DFT results

formula  symmetry  case  measured  functional  remark  result
monoclinic Pd<sub>7</sub>Se<sub>2</sub>  P2<sub>1</sub>/c  -  volume = 15.46 Å³/atom (diffraction)  DFT-PBEsol  -  cell volume per atom 15.3 Å³ per atom
(001) CaCl2-type CaBr<sub>2</sub> surface  Pnnm  6.5 Å film  -  DFT-PBEsol  -  mean distance to the closest neighbouring atom 2.778 Å; extent of the slab's atomic coordinates along the surface normal 4.391 Å; minimum distance between any two atoms 2.770 Å
orthorhombic Ni<sub>8</sub>SnGeSi<sub>6</sub>  Amm2  -  -  WC  -  cell volume per atom 12.3 Å³ per atom
monoclinic NbWS<sub>2</sub>Se<sub>2</sub>  Cm  -  -  PBE+D3(BJ)  -  cell volume per atom 19.1 Å³ per atom
covellite CuS  P6<sub>3</sub>/mmc  neutral S vacancy (VS) (5-fold site), 36-atom cell, Cu-rich  -  PET-MAD-S 1.6 (machine-learned potential)  -  defect formation energy 2.23 eV
monoclinic NaLi<sub>3</sub>V<sub>4</sub>O<sub>12</sub>  C2  -  -  DFT-PBEsol  -  formation energy per atom -2.39 eV/atom
Cd3Br5Cl  Cm  -  -  PBE+D3(BJ)  -  formation energy per atom -1.09 eV/atom
rhombohedral ordered In<sub>0.75</sub>Al<sub>0.25</sub>As  R3m  neutral In vacancy (VIn) (site 2 of 3), 32-atom cell, from the pure elements  -  MACE-MPA-0 (machine-learned potential)  -  defect formation energy 1.98 eV
ZrTiO4  -  (001) film, about 8 Å thick ({001} on the underlying tetragonal axes)  -  TPSS  -  E<sub>vac</sub> − E<sub>VBM</sub> 6.18 eV
orthorhombic NbWSe<sub>4</sub>  Pmmn  isolated sheet, 2 layers  -  PBE+D3(BJ)  -  workfunction 5.39 eV
(110) tetragonal HfZrZn surface  I4mm  11.4 Å film  -  DFT-PBE  -  DOS within ~0.2 eV of E<sub>F</sub> 0.967 states/eV per atom
tetragonal TiSb<sub>2</sub>  I4/mcm  neutral H interstitial (H<sub>i</sub>), 24-atom cell  -  DFT-r2SCAN  -  maximum host-atom displacement 0.170 Å
hexagonal NaLiO  P6<sub>3</sub>/mmc  -  -  DFT-PBE  -  cell parameter a 3.335 Å; lattice parameter c 6.813 Å
HgTiN2  P3m1  -  -  DFT-PBE  doubtful  static dielectric constant 23.5
monoclinic GeSi<sub>6</sub>  Cm  neutral Si vacancy (VSi) (site 1 of 12), 42-atom cell, Si-rich  -  DFT (LDA)  doubtful: it includes the strain energy of another functional's geometry  defect formation energy 2.85 eV
Re3As2S3  P-62m  neutral S-on-Re antisite, 24-atom cell  -  DFT-PBE  -  DOS within ~0.4 eV of E<sub>F</sub> 0.569 states/eV per atom
(100) orthorhombic ordered Ga<sub>0.5</sub>Al<sub>0.5</sub>As surface  Pmn2<sub>1</sub>  6.1 Å film  -  DFT-r2SCAN  -  surface energy 0.84 J/m^2
trigonal Mg<sub>3</sub>I<sub>5</sub>Cl  P31m  -  -  PET-OMAD-S+D3(BJ) (machine-learned potential)  -  G<sub>VRH</sub> 12.87 GPa; VRH-averaged elastic modulus E 32.07 GPa; highest Gamma-point phonon wavenumber of the calculated cell 283.9 cm^-1; enthalpy of mixing ΔH<sub>mix</sub> from the P-3m1 end members MgI<sub>2</sub> and MgCl<sub>2</sub> 17.29 meV/atom; Poisson's ratio (Voigt–Reuss–Hill average) 0.246
LiGa3  Pm-3m  Hf substituting for Li, 1 in 8  -  MS2  doubtful: it includes the strain energy of another functional's geometry  substitution energy -0.79 eV
Ge2SiC3  Cm  neutral Si-on-C antisite (site 3 of 3), 36-atom cell  -  DFT (LDA)  -  computed energy gap between occupied and unoccupied states 0.121 eV
(110) tetragonal CoAgCu surface  I4mm  9.2 Å film  -  PW91  -  workfunction 4.28 eV
6R-TaSe2  R3m  sheet, 2 layers  -  PBE+D3(BJ)  -  DOS within ~0.2 eV of E<sub>F</sub> 0.687 states/eV per atom
In3GaSe3S  -  sheet  -  PET-OMat-S (machine-learned potential)  -  mixing energy relative to isostructural In<sub>3</sub>GaSe<sub>4</sub> and In<sub>3</sub>GaS<sub>4</sub> sheets 0.297 meV/atom
YIr2Si2  I4/mmm  (100) surface, 6.0 Å film  bulk YIr2Si2 (P4/nmm): band gap = 0 eV (a metal, no gap)  DFT (LDA)  -  computed band gap E<sub>g</sub> 0.00 eV